{"formula": "monoclinic Cs3VF8", "sg": "Cm", "xc": "r2SCAN+U", "volume [Å³ per atom]": 20.1}
{"formula": "stibnite Sb2S3", "sg": "Pnma", "xc": "r2SCAN+rVV10", "volume [Å³ per atom]": 24.7, "experiment": "volume = 24.25 Å³/atom (173 K, diffraction)"}
{"formula": "ZnAl2GeN4", "sg": "Pmn21", "xc": "hybrid DFT (HSE06)", "volume [Å³ per atom]": 10.9}
{"formula": "monoclinic Th3IrSe2", "sg": "C2/m", "xc": "DFT (r2SCAN)", "volume [Å³ per atom]": 27.5}
{"formula": "hexagonal Ba3CrSe5", "sg": "P6_3/mcm", "xc": "DFT (r2SCAN)", "volume [Å³ per atom]": 28.1}
{"formula": "triclinic CuMn2(PO4)2", "sg": "P-1", "xc": "r2SCAN+U", "volume [Å³ per atom]": 11.8}
{"formula": "high-temperature cubic KClO4", "xc": "DFT (r2SCAN)", "volume [Å³ per atom]": 17.3, "experiment": "volume = 17.37 Å³/atom (diffraction)"}
{"formula": "tetragonal NbSiSb", "sg": "P4/nmm", "xc": "DFT (r2SCAN)", "volume [Å³ per atom]": 18.3}
{"formula": "CaIn", "sg": "Pm-3m", "xc": "r2SCAN+rVV10", "volume [Å³ per atom]": 27.8}
{"formula": "monoclinic HgPdP2O7", "sg": "C2/c", "xc": "r2SCAN+rVV10", "volume [Å³ per atom]": 13.3}
{"formula": "orthorhombic ZrSnTe4", "sg": "Cmc2_1", "xc": "DFT (r2SCAN)", "volume [Å³ per atom]": 33.7}
{"formula": "monoclinic Sc6CN2", "sg": "C2/m", "xc": "DFT (r2SCAN)", "volume [Å³ per atom]": 16.5}
{"formula": "SrGe2", "sg": "P-3m1", "xc": "rev-vdW-DF2", "volume [Å³ per atom]": 25.4, "experiment": "volume = 25.11 Å³/atom (diffraction)"}
{"formula": "Sr3Rh4Si4", "sg": "I-43m", "xc": "DFT (r2SCAN)", "volume [Å³ per atom]": 19.7}
{"formula": "tetragonal MgHf4N5", "sg": "I4/m", "xc": "DFT (r2SCAN)", "volume [Å³ per atom]": 11.3}
{"formula": "β-HfMo2O8", "sg": "C2/c", "xc": "r2SCAN+rVV10", "volume [Å³ per atom]": 12.7}